Computed values

PET-OMat-S (machine-learned potential) gives rhombohedral Hf2MnCo3 (R-3m) a volume per atom of 13.7 A^3/atom.
PET-OMAD-S+D3(BJ) (machine-learned potential) gives monoclinic Ba2Sr2TiGeS8 (Pm) a volume per atom of 24.6 A^3/atom.
DFT-HSE06 gives monoclinic Ni3Au2CuSn2 (Pm) ([100] axis strained uniaxially by +2.4%) an average DOS within approximately ±0.2 eV of the Fermi level of 0.350 states/eV per atom.
WC gives tetragonal BaMn2PSb (I4mm) (spin-polarized, FM) an average DOS within approximately ±0.4 eV of the Fermi level of 0.708 states/eV per atom, a spin polarization around the Fermi energy of -22.25 % and a maximum site-projected spin moment of 1.750 μ_B.
DFT-r2SCAN predicts that tetragonal MgCuSTe (P4/mmm) (at 3 gigapascals) has an a-axis lattice constant of 3.693 Å, a cell length c of 5.608 Å, a calculated density of 5.374 g/cm3, a mean nearest-neighbor separation of 2.611 Å, a minimum distance from Mg to its nearest neighbors of 2.611 Å and a distance from Mg to its farthest first-shell neighbor of 2.804 Å.
AM05 gives Ni2InSn3 (P42/mcm) an average DOS within approximately ±0.4 eV of the Fermi level of 0.371 states/eV per atom.
DFT-r2SCAN gives tetragonal Zr3Pt4Sb2As2 (I-42m) a CBM effective mass of 0.29 m_0.
PET-OMat-S (machine-learned potential) gives orthorhombic FeCo3Ag (Cmcm) an incompressibility of 173 GPa.
PET-OMAD-S (machine-learned potential) predicts that cubic lithium arsenate (P-43n) ((001)-plane biaxial strain: -1.5%) has a ΔE vs. the undeformed cell of 1.980 meV atom⁻¹ and an average in-plane stress (σ_xx + σ_yy)/2 (tensile > 0) of -2.131 GPa.
PET-OMat-S (machine-learned potential) predicts that hexagonal ZrCr6Ge6 (P6/mmm) has a volume per atom of 14.1 A^3/atom.
DFT (LDA) predicts that tetragonal carbon dioxide (P42/mnm) (at 3 gigapascals) has a volume per atom of 10.4 A^3/atom. Experimentally, CO2 (Pa-3) at ambient pressure has a volume of 14.82 Å³/atom (150 K, diffraction).
SevenNet-l3i5 (machine-learned potential) predicts that YPt2NiGa4 (R-3m) has a G_VRH of 20.70 GPa, a polycrystalline Young's modulus (Hill) of 58.74 GPa, a c11 of 169.3 GPa, a c12 of 121.9 GPa, a c13 of 96.32 GPa and a c33 of 136.1 GPa.
DFT-HSE06 gives tetragonal VFe (P4/nmm) (remark: doubtful) a magnetic moment per atom of 0.68 μ_B/atom. Experimentally, VFe (Pm-3m) has a net moment of 0.41 μB/atom (roughly).
rev-vdW-DF2 predicts that B2 NiGa has an enthalpy of formation of -0.37 eV/atom. Experiment gives NiGa (Pm-3m) a formation enthalpy of -89.7 kJ/mol, or -0.465 eV per atom (give or take 0.02, by high-temperature direct synthesis calorimetry).
HISS+SOC predicts that Mg2AgF5 (Cmcm) (-2% biaxial strain in the (001) plane) has a calculated energy gap of 5.28 eV.
TM predicts that orthorhombic La2SbSe (Imma) (remark: doubtful: it includes the strain energy of another functional's geometry) has an enthalpy of formation of -1.69 eV/atom.
DFT (LDA) predicts that tetragonal SrMnPb (P4/nmm) (remark: not the ground state) has an average DOS within approximately ±0.2 eV of the Fermi level of 0.897 states/eV per atom, a spin polarization around the Fermi energy of -29.31 %, a maximum site-projected spin moment of 3.363 μ_B and a M_orb for the most magnetic atomic species of 0.075 μ_B.
DFT-PBEsol gives hexagonal Zr3Nb3Ge2Si (P-62m) an enthalpy of formation of -0.52 eV/atom.
HLE16 predicts that tetragonal Mn2GeSe4 (I-42m) has a maximum site-projected spin moment of 4.443 μ_B.
HSEsol gives orthorhombic BeSiAs2 (Amm2) a CBM effective mass of 0.26 m_0.
SCAN predicts that Co7Al (Fm-3m) (+1.6% biaxial strain in the (001) plane) has a magnetic moment per atom of 1.39 μ_B/atom.
WC gives monoclinic Ta4Mo3 (C2/m) ((001)-plane biaxial strain: +1%) an average DOS within approximately ±0.2 eV of the Fermi level of 0.703 states/eV per atom.
DFT-PBEsol predicts that cubic Al2Ga2PAs3 (F-43m) has a volume per atom of 22.1 A^3/atom.
DFT-r2SCAN predicts that monoclinic cadmium silicon arsenide (Cm) has an average DOS within approximately ±0.4 eV of the Fermi level of 0.248 states/eV per atom.